According to SevenNet-l3i5 (machine-learned potential), AlZnCoRh in F$\bar{4}$3m, No. 216 has an energy of formation of -0.54 eV/atom.
According to DFT (PBEsol), the (11-20) surface of ZnO in R3m (8.1 Å film) has an electron affinity of 4.76 eV. In the lab, ZnO (P63mc) shows an electron affinity of 4.38 eV ((11-20) face).
According to DD-RSH-CAM, Hg substituting for Cd in double perovskite Ba2CdWO6 in Fm-3m (1 in 4) (remark: doubtful: the step to a band edge, which was taken from another method's bands, may not hold here) has a calculated widest gap near the Fermi level of 5.140 eV and a calculated gap between filled and empty levels of 5.140 eV.
At the DFT (PBEsol) level, Ga$_{3}$Tl$_{6}$Zr$_{2}$Hf in Fmmm, No. 69 shows a volume of 21.2 Å³/atom.
According to r2SCAN meta-GGA, Mn substituting for Cu (12-fold site) in Ag5Cu3 in C2/m (1 in 9) has a spin polarisation near the Fermi level of -8.67 %, a net spin moment of the cell of 4.551 μB and a largest spin moment on one atom of 4.196 μB.
At the EV93 level, Tl$_{3}$Eu in Pm$\bar{3}$m, No. 221 shows a calculated band gap of 0.00 eV.
According to rVV10, In substituting for Mo (next to 6 Se) in Mo$_{3}$NbSe$_{4}$Te$_{4}$ in P3m1, No. 156 (sublattice concentration 1/9) has a density of states within about 0.4 eV of the Fermi level of 0.546 states/eV per atom.
According to r²SCAN+rVV10, a neutral W-on-Mo antisite (site 1 of 2) in WMo3Se8 in Imm2 (24-atom cell) has a mean outward shift of the defect site's first shell of neighbours of 0.000 Å and a largest shift of a host atom of 0.008 Å.
According to DFT-LDA, Ir substituting for Os in OsK$_{2}$CsO$_{4}$ in I$\bar{4}$m2, No. 119 (sublattice concentration 1/4) has a density of states within about 0.4 eV of the Fermi level of 0.649 states/eV per atom, a spin polarisation near the Fermi level of 23.13 %, a net spin moment of the cell of 2.561 μB and a largest spin moment on one atom of 0.470 μB.
At the r2SCAN meta-GGA level, a neutral vacancy on the Sn sublattice (site 2 of 2) in Sn$_{3}$Al$_{2}$Zn$_{3}$N$_{8}$ in P$\bar{4}$, No. 81 (32-atom supercell, elemental reference states) (remark: doubtful) shows a defect formation energy of 6.60 eV.
At the r²SCAN+D3(BJ) level, the (010) facet of OsK$_{2}$Cs$_{2}$O$_{4}$ in C2/m, No. 12 (film thickness 12.8 Å) (remark: doubtful: it includes the strain energy of another functional's geometry) shows a surface energy of 0.58 J/m2.
At the MS0 level, Ag$_{2}$SrSeTe in P3m1, No. 156 shows a mean electron mass of 0.13 m_e.
According to r2SCAN meta-GGA, BaHBr$_{2}$ in P2/m, No. 10 has a bulk modulus of 27 GPa.
At the rev-vdW-DF2 level, the (010) facet of ZnZr$_{2}$Si in Amm2, No. 38 (film thickness 9.5 Å) (remark: doubtful: it includes the strain energy of another functional's geometry) shows a surface energy of 2.27 J/m2.
At the DFT (PBEsol) level, Sr substituting for Y (next to 7 Pd) in Y4Pd3Cu in Pmm2 (1 in 16) shows a density of states within about 0.4 eV of the Fermi level of 0.671 states/eV per atom.
At the HSE06 hybrid DFT level, the (100) facet of InZnNO in Pca2$_{1}$, No. 29 (film thickness 14.7 Å) shows a calculated band gap of 1.38 eV.
According to DFT (PBEsol), the (110) facet of InMgSrBa in F$\bar{4}$3m, No. 216 (film thickness 11.7 Å) has a work function of 2.42 eV.
At the HSE06 hybrid DFT level, the (100) surface of Mg3MnO4 in I4/mmm (8.5 Å film) (remark: not the ground state) shows a surface energy of 0.84 J/m2.
At the r2SCAN meta-GGA level, neutral Si on the Ge site (next to 3 Ge, 2 Si, 2 Ti and 3 V) in VTi$_{3}$Ge$_{4}$Si$_{4}$ in C2, No. 5 (supercell of 36 atoms) shows a density of states within about 0.4 eV of the Fermi level of 0.325 states/eV per atom.
At the PET-OMat-S (machine-learned potential) level, SnCo$_{2}$Fe$_{2}$Mn$_{2}$Si in P$\bar{4}$m2, No. 115 shows a volume of 12.3 Å³/atom.
According to r²SCAN+rVV10, neutral interstitial C in Cu$_{3}$Si in C2/m, No. 12 (32-atom supercell, Cu-rich conditions) (remark: doubtful: it includes the strain energy of another functional's geometry) has a defect formation energy of 2.77 eV.
At the DFT (PBEsol) level, the (010) facet of Al$_{2}$GaPdRh$_{2}$Hf$_{3}$ in Amm2, No. 38 (film thickness 18.6 Å) shows a work function of 4.28 eV.
At the mBEEF level, CaNi2Cu4 in I4/mmm (remark: doubtful: it includes the strain energy of another functional's geometry) shows an energy of formation of -0.03 eV/atom.
According to HSE06 hybrid DFT, the (11$\bar{2}$0) facet of Ga$_{2}$ZnAu$_{2}$La in P$\bar{3}$m1, No. 164 (film thickness 8.7 Å) has a calculated band gap of 0.00 eV.